Computed values

Task: estimate the MS0 result for La3LuSc2O9 (space group P3m1) (-1% biaxial strain in the (0001) plane).
Answer: electron effective mass 1.72 m_e

Task: estimate the rev-vdW-DF2 result for Ge₃Sb₂Se₂Te₄ (space group R3m).
Answer: formation energy -0.12 eV/atom

Q: What does vdW-DF-C09 give for HfPtVS6 (space group P312)?
A: The volume is 19.1 Å³/atom.

Q: What does B3PW91 give for GaAlSTeSe (space group P1) (-1.5% biaxial strain in (100), no Poisson relaxation)?
A: The onset of strong absorption (10 per μm) is 3.710 eV, the reflectance at 589 nm is 19.87 %, the refractive index at 589 nm is 2.608, the extinction coefficient at 589 nm is 0.000, the refractive index at 193 nm is 2.813 and the extinction coefficient at 193 nm is 2.122.

Q: What does DFT (r2SCAN) give for antifluorite dimagnesium germanide (space group Fm3̄m)?
A: The Poisson's ratio (Hill average) is 0.158, the longitudinal speed of sound in a polycrystal is 6.272 km/s, the transverse speed of sound in a polycrystal is 3.997 km/s and the elastic Debye temperature is 471.3 K.
As measured, Mg2Ge (Fm-3m) has a Debye temperature of 492 K (from elastic constants measured by sound velocities at 80-300 K).

Task: estimate the hybrid DFT (HSE06) result for Fe₇Co (space group Fm3̄m).
Answer: volume 12.6 Å³/atom

Q: What does DFT (r2SCAN) give for Mn₂Ir₄TlAl (space group P4/mmm) (remark: not the ground state; without LO-TO splitting)?
A: The highest zone-center phonon is 344 cm-1.

Q: What does DFT (r2SCAN) give for V₂OH₂F₂ (space group C2/c)?
A: The largest spin moment on one atom is 1.562 μB.

Task: estimate the rev-vdW-DF2 result for Pd2SiS6 (space group C2/m).
Answer: volume 18.9 Å³/atom

Q: What does DFT-LDA give for VPt₂S₃Se₃ (space group Cm)?
A: The magnetic moment is 0.09 μB/atom.

Task: estimate the WC result for CuSn₃ (space group Pm3̄m) (remark: doubtful).
Answer: density of states within about 0.2 eV of the Fermi level 0.344 states/eV per atom and mean Fermi velocity 9.402 10⁵ m/s

Task: estimate the PET-OMAD-S (machine-learned potential) result for ordered Mg₀.₂₅Zn₀.₇₅Se₀.₇₅Te₀.₂₅ (space group Imm2).
Answer: shear modulus (Hill average) 21.99 GPa, Young's modulus (Hill average) 58.00 GPa, Poisson's ratio (Hill average) 0.319, longitudinal speed of sound in a polycrystal 4.103 km/s, transverse speed of sound in a polycrystal 2.117 km/s and elastic Debye temperature 242.2 K

Task: estimate the PBEsol+SOC result for iron(II) carbodiimide (space group P6₃/mmc) (remark: not the ground state).
Answer: magnetic moment 0.98 μB/atom

Task: estimate the hybrid DFT (HSE06) result for Hg2Cd3S4Te (space group R3m) (+2.25% biaxial strain in the (10-10) plane).
Answer: calculated band gap 0.00 eV

Task: estimate the PBE0 result for tetragonal calcium titanium oxide (space group I4/mcm).
Answer: calculated smallest direct gap 4.583 eV
Measurements on CaTiO3 (orthorhombic perovskite, Pnma) find a smallest direct gap of 3.5 eV (Gamma-Gamma, approximate).

Task: estimate the DFT (PBEsol) result for Li₉BiSb₂ (space group Immm).
Answer: lowest optical phonon at the zone centre (negative if imaginary) 43.22 cm⁻¹

Task: estimate the DFT (PBEsol) result for FePt2Ni (space group P4/mmm) (-1.5% biaxial strain in the (001) plane).
Answer: magnetic moment 1.16 μB/atom

Task: estimate the DFT (PBEsol) result for V₂MoO₈ (space group C2).
Answer: formation energy -2.18 eV/atom

Task: estimate the DFT (PBEsol) result for ZrNi₃Si₂ (space group C2/m).
Answer: volume 12.8 Å³/atom

Task: estimate the DFT-LDA result for Mo₄Mn₅CrFe₂ (space group C2/m).
Answer: volume 11.7 Å³/atom

Q: What does DFT (PBEsol) give for hexagonal tantalum diboride?
A: The density of states within about 0.2 eV of the Fermi level is 0.323 states/eV per atom, the mean Fermi velocity is 8.951 10⁵ m/s, the elastic constant C11 is 623.4 GPa, the elastic constant C12 is 154.5 GPa, the elastic constant C33 is 479.5 GPa and the elastic constant C44 is 233.3 GPa.

Q: What does hybrid DFT (HSE06) give for TiMn₂Te₆ (space group C2/m)?
A: The largest spin moment on one atom is 3.822 μB.

Q: What does DFT (r2SCAN) give for Cs₂NbI₆ (space group Fm3̄m) (biaxially strained by +1.2% in the (110) plane)?
A: The energy relative to the unstrained cell is 0.779 meV/atom and the mean in-plane stress, positive in tension is 0.245 GPa.

Task: estimate the PET-OMat-S (machine-learned potential) result for Ir₈Ni (space group I4/mmm) (-1.5% [100] uniaxial strain).
Answer: volume 14.1 Å³/atom

Q: What does SevenNet-0 (machine-learned potential) give for AgZn₂GaO₄ (space group Fmm2)?
A: The volume is 13.2 Å³/atom.

Task: estimate the DFT (PBEsol) result for ordered Rb₀.₇₅K₀.₂₅InAsH (space group R3m) (remark: doubtful).
Answer: hole mass (harmonic mean over directions) 0.162 m_e

Q: What does DFT (r2SCAN) give for Mo₃Au₅ (space group Cmmm)?
A: The volume is 16.9 Å³/atom.

Q: What does DFT (PBEsol) give for chromium titanium aluminium carbide (space group P6₃/mmc) (pressurized to 5 GPa)?
A: The magnetic moment is 0.12 μB/atom.

Q: What does DFT (r2SCAN) give for Mn₇Pd₉ (space group I4/mmm) (pressurized to 9 GPa) (remark: not the ground state)?
A: The change in volume is -5.239 %.

Q: What does TM give for V3S5Se (space group P3m1) (remark: doubtful: it includes the strain energy of another functional's geometry)?
A: The formation energy is -0.96 eV/atom.

Task: estimate the WC result for YInCu2O2Se2 (space group P4mm) (remark: doubtful: it includes the strain energy of another functional's geometry).
Answer: formation energy -1.34 eV/atom

Q: What does hybrid DFT (HSE06) give for Cs₂FeF₆ (space group P3̄m1) (in the ferromagnetic phase)?
A: The magnetic moment is 0.44 μB/atom.